Relaxed structures from a DFT study of Ir on Al's site in Y3Al5O12 (Ia-3d)

They can include metastable forms and reference structures, such as a clean host or a free molecule. Learned potentials proposed many of the starting structures, and made any amorphous part.

A periodic cell (Al19IrO48Y12, charge -1, net moment 1 μB), relaxed in HSE06 with forces of up to 0.11 eV/Å left:
80
Lattice="6.0052 6.0052 -6.0052 6.0052 6.0052 6.0052 6.0052 -6.0052 -6.0052" pbc="T T T"
O 11.631 0.734 -10.085
Al 10.503 0.009 -8.954
O 13.224 2.419 -8.653
O 9.356 1.215 -8.366
Al 12.015 3.005 -7.518
O 8.424 3.38 -7.201
O 7.79 -0.399 -6.611
O 6.885 -3.845 -6.392
O 11.419 1.787 -6.39
O 12.605 4.213 -6.368
Al 9.014 -1.507 -5.998
Al 6.011 0.005 -5.999
Y 9.001 1.489 -6.002
Al 9.063 4.495 -5.995
Y 15.027 4.491 -6.007
O 6.688 1.738 -5.62
O 10.223 -0.355 -5.406
O 13.789 6.374 -5.369
O 7.937 5.635 -5.286
O 14.407 2.634 -4.781
O 9.647 3.342 -4.792
O 8.478 -2.597 -4.739
Y 6.036 -2.994 -4.531
Al 5.986 2.886 -4.469
Y 12.018 2.998 -4.512
O 6.377 -0.602 -4.201
O 12.373 0.632 -4.221
O 11.622 5.417 -4.221
O 8.66 1.215 -3.586
O 15.402 4.804 -3.583
O 9.379 7.23 -3.599
O 7.204 3.576 -3.383
O 13.238 8.409 -3.36
O 4.801 2.329 -3.287
Al 3.008 -2.997 -2.997
Y 4.51 -0.002 -2.978
Al 7.524 -0.004 -2.993
Y 10.519 -0.003 -2.981
Al 3.008 3.008 -2.997
Al 9.014 3.008 -2.997
Y 7.507 6.018 -3.011
Al 10.502 6.019 -3
Y 13.515 6.016 -3.016
Al 9.013 9.013 -2.996
O 13.225 3.687 -2.707
O 4.79 -2.395 -2.634
O 10.824 2.439 -2.612
O 8.648 -1.214 -2.394
O 2.626 1.212 -2.411
O 9.367 4.8 -2.409
O 6.404 0.6 -1.774
O 5.653 5.384 -1.771
O 11.65 6.617 -1.792
Y 6.011 3.021 -1.484
Al 12.041 3.131 -1.524
Y 11.992 9.008 -1.466
O 9.55 8.614 -1.253
O 8.381 2.673 -1.202
O 3.622 3.381 -1.212
O 10.09 0.38 -0.706
O 4.238 -0.357 -0.625
O 7.803 6.37 -0.588
O 11.337 4.277 -0.373
Ir 0.006 0.006 0.007
Al 6.011 0.005 0.006
Y 2.998 1.525 0.016
Al 8.963 1.52 0.001
Y 9.024 4.527 0.007
Al 6.011 6.01 0.006
Al 9.012 7.522 0.004
O 5.421 1.804 0.373
O 6.607 4.228 0.397
O 11.144 9.862 0.397
O 10.237 6.414 0.618
O 9.602 2.636 1.208
Al 6.011 3.01 1.526
O 8.669 4.8 2.373
O 4.802 3.598 2.66
Al 7.524 6.006 2.962
O 6.395 5.283 4.093

A periodic cell (Al19IrO48Y12, charge -2), relaxed in HSE06 with forces of up to 0.10 eV/Å left:
80
Lattice="6.0052 6.0052 -6.0052 6.0052 6.0052 6.0052 6.0052 -6.0052 -6.0052" pbc="T T T"
O 11.608 0.751 -10.088
Al 10.491 0.004 -8.958
O 13.236 2.401 -8.634
O 9.345 1.204 -8.372
Al 12 2.991 -7.532
O 8.404 3.374 -7.208
O 7.75 -0.349 -6.666
O 7.417 -2.999 -6.386
O 11.393 1.77 -6.405
O 12.582 4.195 -6.374
Al 8.81 -1.649 -6.065
Ir 6.046 -5.689 -6.044
Al 11.955 -0.03 -6.01
Y 8.996 1.439 -5.999
Al 9.028 4.502 -6.003
Y 15.068 4.482 -5.977
Al 12.004 5.988 -6.007
O 6.663 1.715 -5.615
O 10.151 -0.405 -5.466
O 13.785 6.348 -5.386
O 7.9 5.677 -5.319
O 14.414 2.614 -4.787
O 9.607 3.346 -4.796
Y 6.064 -3.056 -4.579
O 8.707 -2.586 -4.582
Al 5.984 2.887 -4.482
Y 11.987 2.991 -4.523
O 6.396 -0.644 -4.223
O 12.347 0.603 -4.24
O 11.602 5.403 -4.229
O 8.646 1.189 -3.582
O 15.4 4.796 -3.596
O 9.387 7.201 -3.546
O 7.193 3.565 -3.381
O 13.233 8.384 -3.361
O 4.795 2.301 -3.33
Y 4.505 -0.021 -2.991
Al 7.52 -0.043 -2.988
Y 10.506 -0.022 -2.997
Al 3.005 2.994 -2.994
Al 9.002 2.987 -2.996
Y 7.502 6.024 -3.009
Al 10.494 5.974 -2.986
Y 13.494 5.99 -3.016
Al 15.01 8.997 -3.004
Al 9.056 8.995 -2.917
O 13.196 3.662 -2.788
O 4.784 -2.404 -2.656
O 10.819 2.419 -2.634
O 2.614 1.22 -2.411
O 9.335 4.774 -2.415
O 8.653 -1.211 -2.312
O 6.383 0.577 -1.787
O 5.664 5.39 -1.798
O 11.624 6.596 -1.79
Y 5.979 3.005 -1.49
Al 12.088 3.014 -1.489
Y 12.037 9.017 -1.436
O 3.731 3.385 -1.264
O 8.368 2.649 -1.207
O 9.582 8.598 -1.204
O 10.113 0.399 -0.69
O 4.222 -0.372 -0.634
O 7.789 6.351 -0.587
O 11.246 4.216 -0.403
Al 8.956 1.511 0.003
Y 9.006 4.495 0.004
Al 11.99 5.969 -0.017
Al 9 7.489 0.015
Y 3.008 1.543 0.068
O 5.418 1.78 0.391
O 6.579 4.208 0.391
O 11.223 9.935 0.392
O 10.222 6.372 0.623
O 9.558 2.625 1.221
Al 5.996 3 1.539
O 8.635 4.8 2.392
O 4.879 3.615 2.753
Al 7.502 6.027 2.97
O 6.387 5.385 4.154

A periodic cell (Al19IrO48Y12, charge -3, net moment 1 μB), relaxed in HSE06 with forces of up to 0.41 eV/Å left:
80
Lattice="6.0052 6.0052 -6.0052 6.0052 6.0052 6.0052 6.0052 -6.0052 -6.0052" pbc="T T T"
O 11.656 0.762 -10.032
Al 10.509 0.015 -8.963
Al 14.992 2.985 -9.021
O 13.232 2.375 -8.65
O 9.347 1.208 -8.362
Al 12.048 3.009 -7.522
O 8.436 3.396 -7.205
O 7.797 -0.396 -6.611
O 11.43 1.789 -6.411
O 12.65 4.21 -6.363
O 7.013 -3.942 -6.259
Al 9.015 -1.531 -6.028
Y 8.995 1.503 -6.019
Al 9.093 4.508 -5.999
Y 15.072 4.51 -5.94
O 6.661 1.761 -5.657
O 10.232 -0.362 -5.475
O 13.834 6.396 -5.311
O 8.064 5.632 -5.223
O 8.507 -2.622 -4.78
O 14.418 2.618 -4.76
O 9.658 3.32 -4.834
Y 5.964 -3.011 -4.518
Al 5.982 2.921 -4.497
Y 12.026 2.988 -4.499
O 12.392 0.653 -4.27
O 6.337 -0.567 -4.224
O 11.644 5.405 -4.221
O 8.642 1.198 -3.666
O 9.411 7.23 -3.561
O 15.379 4.785 -3.534
O 7.213 3.549 -3.391
O 4.808 2.333 -3.307
O 13.207 8.399 -3.301
Y 10.509 -0.133 -3.133
Y 7.508 6 -3.111
Y 4.511 0.006 -2.973
Al 7.522 -0.009 -3.027
Al 2.985 2.977 -2.956
Al 9.017 2.987 -3.025
Al 10.508 5.985 -2.996
Y 13.505 6.007 -2.99
O 10.787 2.486 -2.741
O 4.799 -2.385 -2.61
O 8.547 -1.314 -2.56
O 13.197 3.58 -2.619
O 2.625 1.194 -2.395
O 9.36 4.787 -2.42
O 6.433 0.603 -1.782
O 5.667 5.357 -1.792
O 11.643 6.583 -1.79
Y 6.042 3.004 -1.492
Y 11.973 9.093 -1.458
Al 11.952 2.926 -1.45
O 8.386 2.685 -1.21
O 3.65 3.35 -1.214
O 9.562 8.65 -1.227
O 9.668 0.203 -1.131
O 4.303 -0.379 -0.651
O 7.809 6.371 -0.598
O 11.365 4.247 -0.374
Ir 11.34 0.839 -0.26
Al 6.075 0.001 -0.001
Al 9.069 1.538 -0.003
Y 9.026 4.521 -0.01
Al 6.032 6.019 -0.035
Al 12.008 6 -0.011
Al 9.005 7.525 -0.004
Y 3.068 1.465 0.082
O 5.476 1.785 0.372
O 6.608 4.225 0.399
O 11.213 9.993 0.411
O 10.229 6.412 0.591
O 9.444 2.742 1.282
Al 6.039 2.991 1.532
O 8.688 4.845 2.389
O 4.776 3.546 2.614
Al 8.98 3.039 3.029
Al 7.5 6.007 2.959
O 6.356 5.186 3.945

A periodic cell (Al19IrO48Y12, charge -4), relaxed in HSE06 with forces of up to 0.15 eV/Å left:
80
Lattice="6.0052 6.0052 -6.0052 6.0052 6.0052 6.0052 6.0052 -6.0052 -6.0052" pbc="T T T"
O 11.58 0.745 -9.925
Al 10.485 -0.019 -8.877
O 13.233 2.376 -8.674
O 9.315 1.186 -8.319
Al 12.039 3.001 -7.556
O 8.427 3.387 -7.222
O 7.792 -0.408 -6.604
O 11.432 1.784 -6.425
O 12.637 4.205 -6.383
O 7.114 -3.808 -6.297
Al 9.02 -1.528 -6.014
Y 8.989 1.501 -6.008
Al 9.059 4.524 -6.03
Y 15.043 4.463 -5.933
O 6.662 1.748 -5.643
O 10.232 -0.349 -5.459
O 13.871 6.39 -5.327
O 8.052 5.65 -5.229
O 9.598 3.333 -4.877
O 8.575 -2.602 -4.75
O 14.412 2.591 -4.747
Y 5.884 -3.135 -4.587
Al 5.966 2.909 -4.491
Y 12.015 2.997 -4.528
O 6.347 -0.564 -4.221
O 12.378 0.656 -4.245
O 11.631 5.422 -4.236
O 8.653 1.206 -3.633
O 9.41 7.238 -3.565
O 15.38 4.77 -3.522
O 7.192 3.55 -3.392
O 4.808 2.321 -3.294
O 13.211 8.377 -3.31
Y 7.466 6.036 -3.119
Al 8.988 -3.008 -3.012
Y 10.531 -0.093 -3.034
Y 4.514 -0.016 -2.983
Al 7.529 -0.018 -3.024
Al 8.989 3.035 -3.049
Al 10.489 5.982 -2.996
Y 13.499 6.001 -3.004
Al 2.981 2.973 -2.944
O 10.749 2.72 -2.832
O 13.209 3.619 -2.664
O 4.778 -2.397 -2.623
O 8.546 -1.31 -2.511
O 2.643 1.191 -2.394
O 9.295 4.836 -2.406
O 6.435 0.599 -1.779
O 11.638 6.577 -1.795
O 5.663 5.309 -1.738
Y 6.049 2.996 -1.479
Al 11.936 2.978 -1.516
Y 11.964 9.061 -1.45
O 8.407 2.666 -1.217
O 3.664 3.362 -1.211
O 9.541 8.619 -1.224
O 9.772 0.109 -1.016
O 4.298 -0.378 -0.661
Ir 11.536 0.944 -0.552
O 7.79 6.366 -0.571
O 11.34 4.278 -0.388
Al 6.085 0.006 -0.006
Al 9.185 1.518 -0.05
Y 9.021 4.511 -0.014
Al 6.021 6.005 -0.003
Al 12.008 5.982 -0.002
Al 8.995 7.505 0.008
Y 3.079 1.484 0.095
O 5.484 1.784 0.379
O 6.615 4.214 0.419
O 11.187 9.96 0.414
O 10.227 6.409 0.599
O 9.46 2.704 1.278
Al 6.036 2.991 1.549
O 8.676 4.845 2.378
O 4.786 3.545 2.644
Al 8.97 3.029 3.026
Al 7.489 6.019 2.992
O 6.413 5.098 3.962

A periodic cell (Al19IrO48Y12, charge +3, net moment 3 μB), relaxed in DD-RSH-CAM:
80
Lattice="6.0052 6.0052 -6.0052 6.0052 6.0052 6.0052 6.0052 -6.0052 -6.0052" pbc="T T T"
O 11.651 0.536 -10.237
Al 10.472 -0.042 -8.953
O 13.216 2.397 -8.645
O 9.377 1.206 -8.423
Al 12.001 2.983 -7.5
O 8.389 3.374 -7.23
O 7.79 -0.353 -6.604
O 6.542 -4.23 -6.367
O 11.416 1.783 -6.361
O 12.599 4.202 -6.372
Al 8.989 -1.493 -6.018
Al 6.007 0 -6.007
Y 9.001 1.501 -6.025
Al 9.066 4.466 -6.049
Y 14.863 4.453 -6.033
O 6.582 1.793 -5.652
O 7.782 5.645 -5.47
O 10.209 -0.365 -5.419
O 13.804 6.36 -5.432
O 8.403 -2.637 -4.803
O 14.412 2.626 -4.8
O 9.596 3.371 -4.802
Y 6.032 -2.851 -4.454
Al 6.049 2.946 -4.467
Y 11.994 2.995 -4.507
O 6.372 -0.587 -4.204
O 12.367 0.575 -4.214
O 11.658 5.409 -4.224
O 8.632 1.208 -3.607
O 15.385 4.782 -3.624
O 9.374 7.209 -3.61
O 4.801 2.416 -3.372
O 7.23 3.623 -3.376
O 13.219 8.405 -3.381
Y 10.459 -0.025 -3.155
Al 3.004 -3.002 -3.004
Y 4.506 0.018 -2.996
Al 7.5 0.011 -2.984
Al 3.004 3.003 -3.004
Al 9.009 3.003 -3.004
Al 10.519 5.995 -3.024
Y 13.512 5.987 -3.013
Y 7.56 6.031 -2.854
O 4.799 -2.399 -2.627
O 10.789 2.383 -2.633
O 13.217 3.59 -2.636
O 8.644 -1.204 -2.398
O 2.633 1.223 -2.385
O 9.386 4.798 -2.402
O 6.361 0.596 -1.785
O 5.652 5.431 -1.795
O 11.646 6.593 -1.805
Y 11.986 8.857 -1.555
Y 6.025 3.011 -1.502
Al 11.969 3.059 -1.542
O 8.422 2.635 -1.207
O 3.607 3.38 -1.209
O 9.615 8.643 -1.206
O 4.214 -0.354 -0.577
O 7.81 6.37 -0.59
O 10.237 0.361 -0.538
O 11.437 4.213 -0.356
Ir 0.001 0 -0.002
Al 6.007 0 -0.002
Al 8.953 1.54 0.041
Y 3.155 1.553 0.024
Y 9.017 4.505 0.017
Al 6.007 6.005 -0.002
Al 9.029 7.499 0.009
O 5.419 1.804 0.363
O 6.603 4.223 0.352
O 11.476 10.235 0.358
O 10.229 6.359 0.595
O 9.63 2.631 1.221
Al 6.017 3.023 1.491
O 8.641 4.799 2.414
O 4.803 3.609 2.636
Al 7.547 6.048 2.944
Al 3.004 3.003 3.001
O 6.368 5.47 4.229

A periodic cell (Al19IrO48Y12, charge +2, net moment 2 μB), relaxed in DD-RSH-CAM:
80
Lattice="6.0052 6.0052 -6.0052 6.0052 6.0052 6.0052 6.0052 -6.0052 -6.0052" pbc="T T T"
O 11.652 0.565 -10.2
Al 10.481 -0.031 -8.966
O 13.22 2.406 -8.643
O 9.371 1.205 -8.419
Al 12.005 2.99 -7.502
O 8.4 3.369 -7.227
O 7.793 -0.359 -6.601
O 6.573 -4.191 -6.365
O 11.418 1.786 -6.366
O 12.603 4.205 -6.371
Al 8.996 -1.495 -6.013
Al 6.007 0 -6.007
Y 9.002 1.499 -6.021
Al 9.053 4.475 -6.039
Y 14.903 4.468 -6.032
O 6.59 1.787 -5.648
O 10.212 -0.363 -5.415
O 7.817 5.645 -5.443
O 13.799 6.365 -5.424
O 8.413 -2.635 -4.798
O 14.417 2.631 -4.8
O 9.6 3.365 -4.803
Y 6.031 -2.89 -4.47
Al 6.038 2.959 -4.476
Y 11.998 2.996 -4.508
O 6.371 -0.591 -4.207
O 12.372 0.583 -4.22
O 11.652 5.412 -4.221
O 8.637 1.207 -3.602
O 15.381 4.785 -3.613
O 9.376 7.213 -3.602
O 4.802 2.412 -3.366
O 7.226 3.612 -3.371
O 13.218 8.41 -3.377
Y 10.475 -0.024 -3.116
Al 3.004 -3.002 -3.004
Y 4.507 0.014 -2.997
Al 7.502 0.007 -2.991
Al 3.004 3.003 -3.004
Al 9.009 3.003 -3.004
Al 10.516 5.999 -3.017
Y 13.511 5.991 -3.012
Y 7.544 6.03 -2.891
O 4.8 -2.405 -2.632
O 10.792 2.394 -2.637
O 13.216 3.594 -2.642
O 8.642 -1.207 -2.407
O 2.637 1.22 -2.396
O 9.381 4.799 -2.407
O 6.366 0.594 -1.788
O 5.647 5.423 -1.789
O 11.648 6.596 -1.802
Y 6.021 3.01 -1.5
Al 11.981 3.046 -1.532
Y 11.987 8.896 -1.539
O 8.419 2.641 -1.206
O 3.601 3.375 -1.208
O 9.605 8.64 -1.21
O 4.219 -0.359 -0.584
O 10.2 0.361 -0.565
O 7.807 6.369 -0.593
O 11.429 4.219 -0.361
Al 6.006 0 -0.002
Y 3.115 1.538 0.022
Al 8.965 1.531 0.03
Y 9.017 4.507 0.013
Al 6.007 6.005 -0.002
Al 9.022 7.501 0.005
O 5.415 1.801 0.362
O 6.6 4.22 0.358
O 11.447 10.197 0.358
O 10.226 6.365 0.593
O 9.618 2.636 1.218
Al 6.013 3.016 1.493
O 8.647 4.801 2.411
O 4.798 3.6 2.634
Al 3.004 3.003 3.001
Al 7.538 6.037 2.957
O 6.367 5.439 4.191
Ir 6.006 6.006 6.002

A periodic cell (Al19IrO48Y12, charge +1, net moment 1 μB), relaxed in DD-RSH-CAM:
80
Lattice="6.0052 6.0052 -6.0052 6.0052 6.0052 6.0052 6.0052 -6.0052 -6.0052" pbc="T T T"
O 11.653 0.612 -10.17
Al 10.495 -0.014 -8.965
O 13.225 2.417 -8.638
O 9.372 1.212 -8.406
Al 12.012 3.001 -7.499
O 8.416 3.376 -7.21
O 7.8 -0.362 -6.593
O 6.65 -4.124 -6.352
O 11.427 1.793 -6.364
O 12.605 4.211 -6.362
Al 9.009 -1.492 -6.003
Al 6.011 0.005 -5.999
Y 9.004 1.504 -6.009
Al 9.052 4.489 -6.011
Y 14.96 4.483 -6.015
O 6.607 1.779 -5.635
O 10.218 -0.355 -5.408
O 7.857 5.65 -5.386
O 13.801 6.371 -5.409
O 8.433 -2.622 -4.783
O 14.425 2.637 -4.79
O 9.613 3.362 -4.791
Y 6.037 -2.921 -4.481
Al 6.02 2.965 -4.483
Y 12.008 3.003 -4.499
O 6.374 -0.587 -4.2
O 12.376 0.594 -4.214
O 11.65 5.42 -4.212
O 8.648 1.212 -3.587
O 15.386 4.797 -3.593
O 9.38 7.222 -3.588
O 7.22 3.603 -3.369
O 13.225 8.42 -3.364
O 4.803 2.405 -3.349
Y 10.49 -0.014 -3.069
Al 3.008 -2.997 -2.997
Y 4.511 0.014 -2.987
Al 7.51 0.007 -2.988
Al 3.008 3.008 -2.997
Al 9.013 3.008 -2.997
Al 10.517 6.009 -3.005
Y 13.515 6.002 -3.006
Y 7.537 6.03 -2.924
O 4.801 -2.405 -2.63
O 10.807 2.413 -2.624
O 13.223 3.611 -2.645
O 8.647 -1.207 -2.406
O 2.64 1.219 -2.401
O 9.379 4.804 -2.406
O 6.376 0.596 -1.782
O 5.651 5.422 -1.779
O 11.652 6.603 -1.794
Y 6.019 3.013 -1.494
Al 12.007 3.05 -1.511
Y 11.99 8.936 -1.512
O 8.414 2.654 -1.202
O 3.602 3.379 -1.204
O 9.594 8.638 -1.211
O 4.225 -0.355 -0.584
O 10.17 0.365 -0.607
O 7.808 6.371 -0.585
O 11.419 4.237 -0.359
Ir 0.006 0.006 0.005
Al 6.011 0.005 0.006
Y 3.067 1.533 0.022
Al 8.974 1.527 0.018
Y 9.022 4.512 0.015
Al 6.011 6.011 0.006
Al 9.018 7.508 0.009
O 5.421 1.804 0.368
O 6.6 4.223 0.371
O 11.377 10.14 0.359
O 10.226 6.377 0.599
O 9.611 2.639 1.216
Al 6.014 3.015 1.506
O 8.655 4.804 2.413
O 4.802 3.599 2.644
Al 3.008 3.008 3.008
Al 7.532 6.029 2.971
O 6.374 5.404 4.176

A periodic cell (Al19IrO48Y12), relaxed in DD-RSH-CAM:
80
Lattice="6.0052 6.0052 -6.0052 6.0052 6.0052 6.0052 6.0052 -6.0052 -6.0052" pbc="T T T"
O 11.648 0.68 -10.105
Al 10.502 0.007 -8.957
O 13.233 2.43 -8.635
O 9.357 1.214 -8.39
Al 12.017 3.006 -7.504
O 8.431 3.38 -7.203
O 7.799 -0.37 -6.588
O 6.685 -4.1 -6.367
O 11.428 1.794 -6.375
O 12.604 4.212 -6.36
Al 9.012 -1.499 -5.998
Al 6.011 0.005 -5.999
Y 9.003 1.501 -6.003
Al 9.058 4.496 -5.998
Y 14.997 4.502 -6.012
O 6.617 1.78 -5.636
O 10.218 -0.355 -5.411
O 13.79 6.374 -5.394
O 7.91 5.643 -5.325
O 8.436 -2.63 -4.783
O 14.431 2.644 -4.788
O 9.626 3.352 -4.791
Y 6.023 -2.976 -4.491
Al 6.009 2.963 -4.485
Y 12.013 2.998 -4.502
O 6.372 -0.583 -4.201
O 12.379 0.611 -4.224
O 11.64 5.423 -4.211
O 8.649 1.216 -3.585
O 15.391 4.807 -3.579
O 9.38 7.227 -3.575
O 7.215 3.59 -3.369
O 13.227 8.425 -3.361
O 4.802 2.395 -3.34
Al 3.008 -2.997 -2.997
Y 4.513 0.009 -2.987
Al 7.515 0.004 -2.995
Y 10.507 -0.007 -3.018
Al 3.008 3.008 -2.997
Al 9.013 3.008 -2.997
Y 7.52 6.023 -2.975
Al 10.511 6.012 -2.998
Y 13.512 6.007 -3.006
O 13.224 3.621 -2.653
O 4.8 -2.41 -2.633
O 10.812 2.425 -2.625
O 8.646 -1.211 -2.419
O 2.636 1.209 -2.414
O 9.377 4.799 -2.409
O 6.386 0.593 -1.783
O 5.648 5.404 -1.769
O 11.655 6.598 -1.792
Y 6.014 3.018 -1.491
Al 12.017 3.052 -1.509
Y 12.003 8.992 -1.503
O 8.401 2.664 -1.202
O 3.596 3.372 -1.205
O 9.591 8.646 -1.211
O 10.116 0.373 -0.669
O 4.236 -0.359 -0.6
O 7.809 6.371 -0.582
O 11.41 4.236 -0.357
Ir 0.006 0.005 0.005
Al 6.011 0.005 0.006
Y 3.03 1.514 0.019
Al 8.968 1.519 0.004
Y 9.023 4.514 0.009
Al 6.011 6.01 0.006
Al 9.015 7.515 0.005
O 5.422 1.803 0.367
O 6.598 4.222 0.382
O 11.342 10.117 0.374
O 10.227 6.386 0.594
O 9.596 2.636 1.209
Al 6.009 3.01 1.511
O 8.669 4.801 2.396
O 4.794 3.586 2.641
Al 3.008 3.008 3.008
Al 7.525 6.009 2.964
O 6.379 5.335 4.111

A periodic cell (Al19IrO48Y12, charge -1, net moment 1 μB), relaxed in DD-RSH-CAM with forces of up to 0.16 eV/Å left:
80
Lattice="6.0052 6.0052 -6.0052 6.0052 6.0052 6.0052 6.0052 -6.0052 -6.0052" pbc="T T T"
O 11.631 0.725 -10.072
Al 10.502 0.011 -8.949
O 13.222 2.436 -8.655
O 9.35 1.211 -8.377
Al 12.014 3.006 -7.518
O 8.438 3.379 -7.199
O 7.794 -0.395 -6.595
O 6.876 -3.829 -6.389
O 11.435 1.788 -6.389
O 12.591 4.208 -6.363
Al 9.018 -1.504 -5.997
Al 6.011 0.005 -5.999
Y 9 1.497 -6.001
Al 9.069 4.493 -5.993
Y 15.03 4.496 -6.012
O 6.675 1.735 -5.623
O 10.22 -0.348 -5.422
O 13.789 6.372 -5.38
O 7.951 5.634 -5.294
O 14.421 2.638 -4.784
O 9.634 3.339 -4.791
O 8.496 -2.602 -4.745
Y 6.035 -2.99 -4.521
Al 5.983 2.878 -4.468
Y 12.012 2.996 -4.514
O 6.375 -0.589 -4.198
O 12.373 0.62 -4.223
O 11.624 5.43 -4.219
O 8.664 1.212 -3.569
O 15.4 4.807 -3.567
O 9.374 7.226 -3.581
O 7.197 3.559 -3.378
O 13.236 8.425 -3.358
O 4.801 2.338 -3.285
Al 3.008 -2.998 -2.996
Y 4.518 -0.001 -2.969
Al 7.523 -0.004 -2.991
Y 10.523 -0.007 -2.98
Al 3.009 3.008 -2.997
Al 9.013 3.008 -2.996
Y 7.505 6.024 -3.014
Al 10.503 6.019 -3.002
Y 13.51 6.017 -3.024
O 13.226 3.678 -2.71
O 4.79 -2.409 -2.635
O 10.828 2.456 -2.614
O 8.653 -1.21 -2.413
O 2.626 1.209 -2.427
O 9.361 4.804 -2.423
O 6.402 0.585 -1.775
O 5.655 5.394 -1.772
O 11.65 6.604 -1.796
Y 6.01 3.016 -1.477
Al 12.044 3.139 -1.526
Y 11.991 9.006 -1.471
O 8.391 2.677 -1.203
O 3.604 3.378 -1.21
O 9.531 8.617 -1.249
O 10.076 0.384 -0.699
O 4.237 -0.357 -0.613
O 7.808 6.362 -0.573
O 11.351 4.28 -0.371
Ir 0.006 0.006 0.006
Al 6.011 0.005 0.006
Y 2.999 1.52 0.016
Al 8.956 1.524 0.001
Y 9.027 4.518 0.009
Al 6.011 6.01 0.005
Al 9.009 7.52 0.004
O 5.436 1.806 0.371
O 6.592 4.227 0.394
O 11.153 9.847 0.394
O 10.232 6.411 0.602
O 9.588 2.637 1.206
Al 6.013 3.009 1.523
O 8.678 4.804 2.385
O 4.806 3.58 2.661
Al 3.008 3.008 3.008
Al 7.525 6.004 2.955
O 6.396 5.292 4.079

A periodic cell (Al19IrO48Y12, charge -2), relaxed in DD-RSH-CAM with forces of up to 0.13 eV/Å left:
80
Lattice="6.0052 6.0052 -6.0052 6.0052 6.0052 6.0052 6.0052 -6.0052 -6.0052" pbc="T T T"
O 11.607 0.744 -10.059
Al 10.492 0.001 -8.944
O 13.227 2.421 -8.65
O 9.342 1.2 -8.381
Al 12 2.991 -7.537
O 8.417 3.374 -7.202
O 7.746 -0.361 -6.653
O 7.388 -3.021 -6.387
O 11.413 1.772 -6.406
O 12.564 4.191 -6.374
Al 8.804 -1.655 -6.069
Ir 6.041 -5.747 -6.008
Al 11.953 -0.03 -6.007
Y 8.993 1.434 -6
Al 9.038 4.497 -5.998
Y 15.075 4.482 -5.981
Al 12.005 5.987 -6.009
O 6.665 1.708 -5.615
O 10.147 -0.398 -5.483
O 13.783 6.348 -5.398
O 7.926 5.668 -5.309
O 14.424 2.619 -4.789
O 9.601 3.335 -4.798
Y 6.045 -3.067 -4.579
O 8.725 -2.599 -4.603
Al 5.981 2.864 -4.476
Y 11.988 2.986 -4.527
O 6.395 -0.623 -4.215
O 12.342 0.593 -4.238
O 11.602 5.42 -4.228
O 8.66 1.191 -3.558
O 15.404 4.802 -3.584
O 9.383 7.201 -3.534
O 7.188 3.545 -3.38
O 13.235 8.401 -3.362
O 4.8 2.302 -3.316
Y 4.506 -0.02 -2.986
Al 7.523 -0.037 -2.985
Y 10.512 -0.024 -2.981
Al 3.008 2.993 -3.001
Al 9.006 2.993 -2.995
Y 7.5 6.029 -3.008
Al 10.493 5.981 -2.989
Y 13.496 6 -3.029
Al 15.01 8.997 -3.005
Al 9.054 9 -2.93
O 13.204 3.678 -2.798
O 4.781 -2.42 -2.658
O 10.842 2.454 -2.623
O 2.612 1.218 -2.434
O 9.333 4.781 -2.432
O 8.659 -1.207 -2.337
O 6.385 0.562 -1.785
O 5.667 5.394 -1.791
O 11.628 6.585 -1.796
Y 5.976 3.013 -1.486
Al 12.097 3.104 -1.509
Y 12.037 9.02 -1.439
O 3.708 3.377 -1.265
O 8.385 2.659 -1.204
O 9.544 8.601 -1.216
O 10.102 0.399 -0.678
O 4.224 -0.372 -0.625
O 7.794 6.349 -0.571
O 11.255 4.238 -0.397
Al 8.951 1.512 -0.001
Y 9.006 4.502 0.004
Al 11.992 5.982 -0.014
Al 8.999 7.495 0.011
Y 3.01 1.536 0.069
O 5.43 1.788 0.388
O 6.565 4.208 0.394
O 11.188 9.856 0.389
O 10.222 6.384 0.609
O 9.547 2.626 1.216
Al 5.996 3.003 1.541
O 8.642 4.801 2.399
O 4.881 3.602 2.755
Al 7.505 6.023 2.963
O 6.394 5.391 4.144
